Computed values

When the (11-20) surface of Cd2HgSeTe2 (P3m1) (9.0 Å film) is calculated with DFT (PBEsol), the electron affinity is 4.3 eV.
When a 2D slab of Sb2S3 (Pnma) (2 layers) is calculated with DFT-LDA, the cleavage energy is 0.5 J/m2.
We ran HSE06@PBE on beta-NbNO and found that its calculated band gap is 3.0 eV. Experimentally, NbNO (P21/c) has a band gap of 2.1 eV (film).
When Tl3NS3 (R3m) is calculated with PET-MAD-S 1.6 (machine-learned potential), the elastic constant C44 is 3.54 GPa, the highest zone-centre vibration of the computed cell is 662.7 cm⁻¹, the Poisson's ratio (Hill average) is 0.345, the longitudinal speed of sound in a polycrystal is 2.080 km/s, the transverse speed of sound in a polycrystal is 1.013 km/s and the elastic Debye temperature is 116.7 K.